DFT results

TaNbMo2Al12 in Pmmm by DFT-r2SCAN => atomic volume 15.3 Å³ per atom
Rb3CrH6 in I4/mmm by LDA+U => computed bandgap 2.59 eV
HfZr3O8 in Pmm2, +1% biaxial strain in the (010) plane by DFT-PBEsol => atomic volume 11.2 Å³ per atom
HfV2O6 in P-3m1 by MACE-MPA-0 (machine-learned potential) => atomic volume 9.9 Å³ per atom
tetragonal Fe2CoPd intermetallic in P4/mmm, No. 123 by DFT-PBE => atomic volume 12.7 Å³ per atom
trigonal LaYO3 (lanthanum yttriate) in P3m1, No. 156, (10-10) in-plane biaxial strain of -1.5% by DFT-PBE => computed bandgap 4.02 eV
rhombohedral GaInAsSb in R3m, No. 160, (10-10) in-plane biaxial strain of +3% by DFT-PBE => density of states at the Fermi level 0.108 states/eV per atom
SiO2 in I41/amd, +3% biaxial strain in the (100) plane by TPSS => computed lowest direct bandgap 6.410 eV; vs observed: unstrained SiO2 (P42/mnm): optical gap 8.75 eV (single crystal, 290 K, optical absorption threshold)
W (wolfram) by DFT-PBE => bulk modulus B0 305 GPa; vs observed: bulk modulus 311.2 GPa (295 K, adiabatic)
rhombohedral magnesium cadmium zinc oxide (Mg2CdZnO4) in R3m, No. 160, 4.5 GPa by DFT-PBE => atomic volume 10.4 Å³ per atom
cubic Tl2SnCl6 (thallium hexachlorostannate) in Fm-3m, No. 225, (001) in-plane biaxial strain of -1.2% by PBEsol0 => computed bandgap 4.31 eV
tetragonal tantalum germanide (TaGe) in I4_1md, No. 109 by DFT-PBEsol => computed bandgap 0.00 eV
rhombohedral MoTiCN in R3m, No. 160 by DFT-PBE => formation energy from the elements -0.75 eV/atom
orthorhombic Ti2N2O in Cmc2_1, No. 36 by MACE-MPA-0 (machine-learned potential) (remark: without LO-TO splitting) => top zone-centre optical mode 743 cm-1
Pd3Ni3GeSi2 in Pm by DFT-PBEsol => atomic volume 12.7 Å³ per atom
tetragonal GeSi7 in P-4m2, No. 115 by DFT-r2SCAN => G_Hill 68.09 GPa, modulus of elasticity (Hill average) 164.7 GPa, C11 194.1 GPa, C12 30.38 GPa, C13 59.54 GPa
wurtzite aluminium antimonide in P6_3mc, No. 186, ε_biax = +2.25% in the (0001) plane, all other strains zero by DFT (LDA) (remark: without LO-TO splitting) => top zone-centre optical mode 311 cm-1; vs observed: unstrained AlSb (F-43m): highest zone-centre phonon 319 cm⁻¹ (infrared reststrahlen reflectivity)
monoclinic Fe2Li2SeO6 in C2/m, No. 12 by PBE+U => atomic volume 10.8 Å³ per atom
orthorhombic GeO2 (germanium oxide) in Pccn, No. 56 by DFT-PBE => computed lowest direct bandgap 3.301 eV; vs observed: GeO2 (rutile, P42/mnm): band gap 4.68 eV (10 K, optical absorption)
rhombohedral LiBiO3 (lithium bismuthate) in R-3c, No. 167 by DFT-PBE => lowest zone-centre optic mode frequency (negative when imaginary) -154.6 cm-1
orthorhombic Na2GeO3 (sodium metagermanate) in Cmc2_1, No. 36, (001) in-plane biaxial strain of -3% by DFT-r2SCAN => a 10.53 Å, b-axis lattice constant 6.022 Å, c-axis length 5.029 Å, D_calc 3.471 g/cm3, avg. NN distance rNN 1.894 Å, minimum first-shell distance around Ge 1.713 Å; vs observed: Na2GeO3 (Cmc21): a = 10.845, b = 6.224, c = 4.918 Å (diffraction, on the paper's own axes); unstrained Na2GeO3 (Cmc21): density 3.31 g/cm³ (295 K)
trigonal indium aluminum phosphide (InAlP2) in P3m1, No. 156 by DFT-r2SCAN => electron band mass 0.38 mₑ
A15 vanadium-gallium, under +1.12% shear between [110] and [001] by DFT-PBEsol => average DOS within approximately ±0.2 eV of the Fermi level 1.817 states/eV per atom, strain energy per atom 0.097 meV atom⁻¹, τ_shear 0.216 GPa
trigonal CdSn2SeTe2 in P3m1, No. 156 by PET-OMat-S (machine-learned potential) => atomic volume 30.1 Å³ per atom